Cd₂CsCu₂KS₄ (space group Cmm2, no. 35) | mBJ | electron effective mass 0.54 m₀
BaCu₂SeSiTe₃ (space group Cm, no. 8) | rev-vdW-DF2 | electron effective mass 0.12 m₀
CoInSi (cobalt indium silicide) (space group P2₁/m, no. 11), +3% biaxial strain in the (010) plane, other dimensions held | PBEsol (remark: without LO-TO splitting) | highest phonon wavenumber at q = 0 (without LO–TO splitting) 381 cm^-1
SbGa3P4 (space group P3m1) | HSE06 | electronic DOS in a window of about ±0.2 eV centered on the Fermi energy 0.152 states/eV per atom
InBiCl6 (space group P312) | r2SCAN+D3(BJ) | calculated direct gap Eg,dir 4.085 eV
YMn₂O₆ (yttrium manganese oxide) (space group P3̄1m, no. 162) | PBEsol+SOC | electronic DOS in a window of about ±0.2 eV centered on the Fermi energy 0.539 states/eV per atom | largest atomic spin magnetic moment 2.366 Bohr magnetons | maximum absolute local orbital moment 0.024 Bohr magnetons
Ga₃InSTe₃ (space group P3m1, no. 156), at 2 GPa | rVV10 | softest optical mode frequency at q = 0 (negative if unstable) 23.41 cm^-1
Cs₂NaIrCl₆ (cesium sodium iridium chloride) (space group Fm3̄m, no. 225), +1.6% uniaxial strain along [110] | r2SCAN+D3(BJ) | atomic volume 26.9 Å3/atom
S₃SeSr₆Te₂ (space group C2, no. 5) | PBEsol (remark: doubtful) | electron effective mass 0.38 m₀
BaIO₆Rh (space group P312, no. 149) | r2SCAN | harmonic mean of the directional hole effective masses 4.106 m₀
PdCu intermetallic (space group R3̄m, no. 166) | PET-MAD-S 1.6 (machine-learned potential) | atomic volume 13.4 Å3/atom; vs lab value: PdCu (Pm-3m): volume 13.34 Å³/atom (diffraction)
InP (indium phosphide) (space group Cmc2₁, no. 36) | PBEsol | atomic volume 25.3 Å3/atom; vs lab value: InP (F-43m): volume 25.03 Å³/atom (diffraction)
CaPd₂P₄ (calcium palladium phosphide) (space group I4/mmm, no. 139) | BEEF-vdW | atomic volume 19.6 Å3/atom
AlIn₃P₃Sb (space group Pmm2, no. 25) | LDA | formation energy per atom -0.23 eV per atom
MgPb₂SSe₂ (space group Imm2, no. 44), +0.75% uniaxial strain along [100] | PBEsol (remark: without LO-TO splitting) | highest phonon wavenumber at q = 0 (without LO–TO splitting) 215 cm^-1
Al₂GaP₂Sb (space group Cm, no. 8) | r2SCAN | average distance from the Sb site to its 4 nearest neighbors 2.626 Å